With LDA, we obtain for the PbSnSSe (11$\bar{2}$0) surface (space group R3m) (10.5 Å film) (remark: doubtful: the cells may differ in a second way, such as a distortion that only some of them made, so their differences needn't come from the stated change) a valence band maximum below the vacuum level of 4.62 eV.

Calculations on a two-dimensional structure of 12H polytype of cadmium iodide (space group P$\bar{3}$m1) (2 layers) with r2SCAN+D3(BJ) yield a valence band maximum below the vacuum level of 6.61 eV.

With r2SCAN, we obtain for the (110) surface of La3AgO6 (space group P2/m) (6.4 Å film) a valence band maximum below the vacuum level of 5.57 eV.

With HISS+SOC, we obtain for the Ag$_2$SiTe$_3$ (010) surface (space group Cc) (6.6 Å film) a valence band maximum below the vacuum level of 5.82 eV.

Calculations on the (100) face of dicopper tin trisulfide (Cu$_2$SnS$_3$) (space group Cmc2$_1$) (5.7 Å film) with PBEsol yield a valence band maximum below the vacuum level of 5.42 eV. Experimentally, Cu2SnS3 (Cc) has an ionisation energy of 5.18 eV (powder, photoemission yield spectroscopy).

Calculations on the (11$\bar{2}$0) face of silver indium telluride (AgInTe$_2$) (space group P3m1) (9.1 Å film) with r2SCAN yield a valence band maximum below the vacuum level of 5.33 eV.

Calculations on a two-dimensional structure of mercury selenide (HgSe) (space group Pnma) (1 layer) with r2SCAN+rVV10 yield a valence band maximum below the vacuum level of 5.30 eV. Experimentally, HgSe (F-43m) has an ionisation energy of 5.8 eV (photoelectric threshold).

With SG4, we obtain for the (11-20) surface of LaPdP (space group P63/mmc) (8.5 Å film) a valence band maximum below the vacuum level of 3.16 eV.

Calculations on the Mg$_2$HfO$_4$ (100) surface (space group C2/m) (10.6 Å film) with r2SCAN+rVV10 yield a valence band maximum below the vacuum level of 6.63 eV.

With r2SCAN, we obtain for the (100) face of copper germanium sulfide (Cu$_2$GeS$_3$) (space group Imm2) (5.6 Å film) a valence band maximum below the vacuum level of 5.17 eV.

With r2SCAN+rVV10, we obtain for a two-dimensional structure of Zr$_2$Se$_3$Te (space group Cc) (1 layer) a valence band maximum below the vacuum level of 5.51 eV.

With r2SCAN+rVV10, we obtain for a two-dimensional structure of ScTl$_5$S$_4$ (space group C2/m) (2 layers) (remark: doubtful: the cells may differ in a second way, such as a distortion that only some of them made, so their differences needn't come from the stated change) a valence band maximum below the vacuum level of 4.62 eV.

With WC, we obtain for the (110) surface of Tl2GeF6 (space group Fm-3m) (9.0 Å film) a valence band maximum below the vacuum level of 7.77 eV.

With PBEsol, we obtain for the CuCdGaS$_3$ (010) surface (space group Cm) (5.7 Å film) a valence band maximum below the vacuum level of 5.24 eV.

With PBEsol, we obtain for the RaI$_4$ (100) surface (space group P$\bar{1}$) (17.4 Å film) a valence band maximum below the vacuum level of 5.62 eV.

Calculations on a two-dimensional structure of TlHCl$_2$ (space group P2$_1$/m) (1 layer) with HSE06 yield a valence band maximum below the vacuum level of 7.37 eV.

Calculations on the (010) surface of YNbIr2Sb2 (space group Pmn21) (9.0 Å film) with PBEsol yield a valence band maximum below the vacuum level of 3.52 eV.

Calculations on the AuSnInSe$_3$ (010) surface (space group Cmcm) (13.9 Å film) with PBEsol yield a valence band maximum below the vacuum level of 4.96 eV.

Calculations on the bialkali antimonide CsK$_2$Sb (110) surface (6.0 Å film) with r2SCAN yield a valence band maximum below the vacuum level of 2.03 eV. In the lab, CsK2Sb (Fm-3m) shows an ionisation energy of 2.1 eV (film).

With HSE06, we obtain for the B$_4$PAsSb$_2$ (11$\bar{2}$0) surface (space group R3m) (3.5 Å film) a valence band maximum below the vacuum level of 5.82 eV.

With HSEsol+SOC, we obtain for the (001) face of lead dioxide (PbO$_2$) (space group Pnnm) (8.5 Å film) a valence band maximum below the vacuum level of 7.76 eV.

With HSE06, we obtain for the In$_5$As$_4$Sb (100) surface (space group Imm2) (4.4 Å film) a valence band maximum below the vacuum level of 5.43 eV.

With r2SCAN, we obtain for a (11-20) film of KCuTe (about 11 Å thick (on the ordered crystal's own axes), with Cs for the outermost K) a valence band maximum below the vacuum level of 3.40 eV.

Calculations on the Cs$_2$TiClBr$_5$ (100) surface (space group I4mm) (14.9 Å film) with r2SCAN yield a valence band maximum below the vacuum level of 6.65 eV.

Calculations on the (100) surface of AgAlS2 (space group Pna21) (6.6 Å film) with LDA yield a valence band maximum below the vacuum level of 5.87 eV.

With SCAN+rVV10, we obtain for the (100) surface of Fr2AgAuCl6 (space group I4/mmm) (14.5 Å film) a valence band maximum below the vacuum level of 6.49 eV.

With r2SCAN+D4, we obtain for the Li$_2$MgZnN$_2$ (11$\bar{2}$0) surface (space group R3m) (5.2 Å film) a valence band maximum below the vacuum level of 3.77 eV.

Calculations on the (110) surface of In2BiO5 (space group C2/c) (10.0 Å film) with r2SCAN (remark: doubtful: the cells may differ in a second way, such as a distortion that only some of them made, so their differences needn't come from the stated change) yield a valence band maximum below the vacuum level of 6.85 eV.

With PBEsol, we obtain for the NaLiBe$_2$P$_2$ (11$\bar{2}$0) surface (space group P$\bar{3}$m1) (5.5 Å film) a valence band maximum below the vacuum level of 4.68 eV.

With LDA, we obtain for a two-dimensional structure of Sn$_3$S$_2$Se$_4$ a valence band maximum below the vacuum level of 6.23 eV.

Calculations on the InGa$_2$AsSb$_2$ (010) surface (space group Cm) (6.5 Å film) with HSEsol yield a valence band maximum below the vacuum level of 5.07 eV.

With HSE06, we obtain for a two-dimensional structure of In$_6$TeS$_2$Se$_3$ (remark: doubtful) a valence band maximum below the vacuum level of 6.31 eV.